Calculated properties

HgZn5Se3Te3 (space group P3m1), S substituting for Se (site 2 of 3), 1 in 12 | DFT (r2SCAN) | lattice constant a 4.211 angstrom | lattice constant c 20.76 angstrom | mean distance between the dopant and its 4 nearest neighbours 2.432 angstrom | volumetric strain based on volume per atom -0.537 %
Ru₃Ga₂Al (space group Cmmm), (010)-oriented surface, 12.7 Å film | DFT (LDA) | WF 4.98 eV
rhombohedral tetraaluminium tricarbide, Sb replacing C (Sb_C) (5-fold site), 1 in 27 | TM | computed widest band gap in the vicinity of the Fermi level 0.696 eV | computed E_LUMO − E_HOMO 0.000 eV [measured: undoped Al4C3 (R-3m): band gap 2.3 eV (single crystal, optical absorption)]
AuCu3 (space group Pmmm), Pd substituting for Au, 1 in 8 | DFT (PBEsol) | DOS near EF (about ±0.4 eV) 0.293 states/eV per atom